First-principles data

Br3ClFr6H2 in Cm, No. 8
functional: PET-MAD-S 1.6+D3(BJ) (machine-learned potential)
average volume per atom: 41.1 A^3/atom

ordered Ga0.5Al0.5P in R3m, No. 160, 1.5 GPa
functional: WC
average volume per atom: 20.2 A^3/atom

Bi2GeSeTe3 in R3m, No. 160, (11-20) plane strained biaxially by +1.2%
functional: LDA
average volume per atom: 29.8 A^3/atom

ordered GeS0.5SeTe0.5 in P3m1, No. 156
functional: SCAN+rVV10
average volume per atom: 23.4 A^3/atom

AgBaBrI2 in C2, No. 5
functional: PET-OMat-S (machine-learned potential)
average volume per atom: 40.6 A^3/atom

AgHSe in Aem2, No. 39
functional: LDA
average volume per atom: 18.5 A^3/atom

CuSiSr in I4_1md, No. 109
functional: r2SCAN
average volume per atom: 22.2 A^3/atom

S4Te3Y4 in C2/m, No. 12
functional: PBEsol
average volume per atom: 26.7 A^3/atom

Au2Si2Sr in I4/mmm, No. 139
functional: PET-MAD-S 1.6 (machine-learned potential)
average volume per atom: 19.9 A^3/atom
measured: volume = 19.36 Å³/atom (diffraction)

InGa3P4 in P3m1
functional: TM
average volume per atom: 21.3 A^3/atom

Sc2GaN3 in I4/mmm, +1% biaxial strain in the (001) plane
functional: MACE-MPA-0+D3(BJ) (machine-learned potential)
average volume per atom: 10.9 A^3/atom

ordered KMg0.5Cd0.5Bi in P-4m2, No. 115
functional: r2SCAN
average volume per atom: 33.7 A^3/atom

Cl6CsNb in R-3, No. 148, 2 GPa
functional: PBEsol
remark: doubtful: two programs disagree under PBEsol
average volume per atom: 25.2 A^3/atom

Cu5Nb in Cmmm, No. 65
functional: r2SCAN+rVV10
average volume per atom: 12.5 A^3/atom

F6LiRbZn in P312, No. 149, uniaxial strain ε = -0.75% along [0001]
functional: BEEF-vdW
average volume per atom: 16.7 A^3/atom

InO4W in Cmmm, No. 65, (001) plane strained biaxially by +1%
functional: vdW-DF-cx
average volume per atom: 12.4 A^3/atom

BGaP2 in P3m1, No. 156, (0001) plane strained biaxially by +1.5%
functional: LDA
average volume per atom: 15.7 A^3/atom

CuPbSc in F-43m, No. 216
functional: LDA
average volume per atom: 19.5 A^3/atom

Ti4CuAgAl6 in C2/m
functional: LDA
average volume per atom: 14.9 A^3/atom

As5Ga3In3N in Pmm2, No. 25
functional: PBEsol
average volume per atom: 23.0 A^3/atom

MoS3 in Imma, No. 74
functional: PET-MAD-S 1.6 (machine-learned potential)
average volume per atom: 19.0 A^3/atom

CdGeP2 chalcopyrite, (110) plane strained biaxially by -3%
functional: HISS
average volume per atom: 21.3 A^3/atom
measured: unstrained CdGeP2 (I-42d): volume = 22.15 Å³/atom (diffraction)

Ca2VNi2 in C2/m
functional: HSE06
average volume per atom: 20.3 A^3/atom

CdO3Sr2 in I4/mmm, No. 139
functional: r2SCAN
average volume per atom: 15.9 A^3/atom

CdInPS in R3m, No. 160
functional: r2SCAN
average volume per atom: 25.6 A^3/atom

ordered Zn0.5Hg0.5Se0.5Te0.5 in P3m1, No. 156, (001) plane strained biaxially by -1.5%
functional: Stillinger-Weber (force field)
average volume per atom: 27.4 A^3/atom

O2S in P2_12_12_1, No. 19, 4 GPa
functional: vdW-DF-C09
average volume per atom: 12.9 A^3/atom
measured: O2S (Aea2) at ambient pressure: volume = 18.45 Å³/atom (143 K, diffraction)

ordered Pb2PI0.5Br0.5 in P2/m, No. 10
functional: PBEsol+SOC
average volume per atom: 29.3 A^3/atom

WTiSi3C5 in P3m1, -1.6% uniaxial strain along [11-20]
functional: SCAN+rVV10
average volume per atom: 11.3 A^3/atom

AgCuZr2 in P4mm, No. 99
functional: EAM (force field)
average volume per atom: 18.6 A^3/atom

ordered In0.2Ga0.6Al0.2N in R3m, No. 160, (0001) plane strained biaxially by +0.8%
functional: HISS
average volume per atom: 11.9 A^3/atom

MgAgAl4 in C2/m, +0.8% biaxial strain in the (001) plane
functional: vdW-DF
average volume per atom: 18.6 A^3/atom